Calculated properties

* GaAl₂N₃ in P3m1: GLLB-SC calculated bandgap 4.44 eV; vs observed: GaAl2N3 (alloy, P63mc): band gap = 4.87 eV (film, optical transmittance and reflectance)
* CoPdNi₂Si₈ in Cm, -0.8% isotropic strain within the (001) plane: r2SCAN lattice constant a 12.67 Å, length of lattice vector b 3.796 Å, cell length c 6.749 Å, volumetric mass density 5.250 g/cm³, mean nearest-neighbour (NN) spacing 2.312 Å, shortest Pd–X distance (X in the first shell) 2.434 Å
* 2H-MoTe2 in P63/mmc: GW (G0W0 from PBEsol) calculated minimum direct band gap 1.230 eV; vs observed: smallest direct gap = 1.06 eV (spectroscopic ellipsometry)
* NbMoB4 in Pmmm: PBEsol E_form -0.58 eV/atom